Computed values

r²SCAN gives C6H4BrNO (#4) a calculated min. direct gap of 0.925 eV.
HSE06+D3(BJ) predicts that C8H21NO4Se (#2) has a calculated min. direct gap of 6.003 eV.
HSE06+D3 gives SiTe2 (#140) a calculated min. direct gap of 0.969 eV and a reciprocal of the direction-averaged inverse hole effective mass of 1.140 m_0.
HSE06+D3 predicts that C4H8N3O4P (#1) (pressure: 4.5 GPa) has a calculated min. direct gap of 4.433 eV.
HSE06@PBE gives NaCl-type HRb a calculated min. direct gap of 3.863 eV. Measurements on it find a band gap of 4.91 eV (powder, optical transmission).
DD-PBE0 predicts that ordered Mg0.5Zn0.25Hg0.25Se (#8) (ε_[100] = +2%, uniaxial) has a calculated min. direct gap of 1.863 eV.
r²SCAN+D3(BJ) gives C2F6Hg2O6Se2 (#2) (pressure: 1.5 GPa) a calculated min. direct gap of 3.378 eV.
r²SCAN gives O6PdY2Zn (#148) a calculated min. direct gap of 1.993 eV.
HSE06+D3 predicts that Hf2PtSe3Te3 (Cm) has a calculated min. direct gap of 0.871 eV.
HSE gives As2O8PbTi (#12) a calculated min. direct gap of 4.135 eV and a reciprocal of the direction-averaged inverse hole effective mass of 1.127 m_0.
DD-RSH-CAM gives Ca2SiO4 (I4/mmm) (at 16 GPa) a calculated min. direct gap of 8.819 eV.
HSE predicts that BaCa2ScO4F (I4/mcm) has a calculated min. direct gap of 5.701 eV.
HSE predicts that alpha-cristobalite GeO2 (#92) has a calculated min. direct gap of 5.552 eV. Experiment gives GeO2 (rutile, P42/mnm) an optical gap of 5.35 eV (direct-allowed transition).
HSE gives BiBrCaSe2 (#12) (+1.5% biaxial strain parallel to (001)) a calculated min. direct gap of 2.439 eV.
rev-vdW-DF2 predicts that SnGe3Se3Te (Pm) (+2.4% biaxial strain in the (001) plane, other dimensions held) has a calculated min. direct gap of 0.596 eV.
r²SCAN gives BInPSb (#156) (-3.6% axial strain along [1-100] at fixed cross-section) (remark: doubtful: the gap is so narrow that the bands may be crossed or inverted) a calculated min. direct gap of 0.726 eV.